Simulation summary

[DFT-PBE] hawleyite (CdS), ε_biax = +3% in the (111) plane (remark: without LO-TO splitting): highest zone-center phonon frequency = 208 cm-1; vs measured: CdS (F-43m): highest zone-centre phonon 246 cm⁻¹ (film, 4.1 nm, 100 K, in situ resonant Raman)
[DFT-PBEsol] defect chalcopyrite Ga2CdS4 (remark: without LO-TO splitting): highest zone-center phonon frequency = 359 cm-1; vs measured: highest zone-centre phonon 363 cm⁻¹ (single crystal, room-temperature Raman)
[DFT (r2SCAN)] hexagonal close-packed Ti, +1.5% biaxial strain in (0001), no Poisson relaxation (remark: without LO-TO splitting): highest zone-center phonon frequency = 163 cm-1
[WC] Sn2SSe, sheet (remark: without LO-TO splitting): highest zone-center phonon frequency = 273 cm-1
[DFT-PBEsol] HgZnSeTe (space group R3m), -3% biaxial strain in the (10-10) plane, other dimensions held (remark: without LO-TO splitting): highest zone-center phonon frequency = 196 cm-1
[DFT-PBEsol] Lu2CsCAs (space group P4mm, No. 99) (remark: without LO-TO splitting): highest zone-center phonon frequency = 370 cm-1
[DFT-PBEsol] Au8O3S (space group P-42m) (remark: without LO-TO splitting): highest zone-center phonon frequency = 602 cm-1
[PET-OMat-S+D3(BJ) (machine-learned potential)] wurtzite AlSb (remark: without LO-TO splitting): highest zone-center phonon frequency = 325 cm-1; vs measured: AlSb (F-43m): highest zone-centre phonon 319 cm⁻¹ (infrared reststrahlen reflectivity)
[rev-vdW-DF2] ordered KCaCl2.5Br0.5 (space group Cmmm, No. 65) (remark: without LO-TO splitting): highest zone-center phonon frequency = 287 cm-1
[SevenNet-l3i5 (machine-learned potential)] Co3PtSiGe3 (space group Pm, No. 6) (remark: without LO-TO splitting): highest zone-center phonon frequency = 326 cm-1
[rev-vdW-DF2] HfSSe (space group P2/m, No. 10), ε_biax = -1.5% in the (100) plane (remark: without LO-TO splitting): highest zone-center phonon frequency = 314 cm-1
[PET-OMat-S (machine-learned potential)] Zr5TaC4Si2 (space group P-3m1, No. 164) (remark: without LO-TO splitting): highest zone-center phonon frequency = 621 cm-1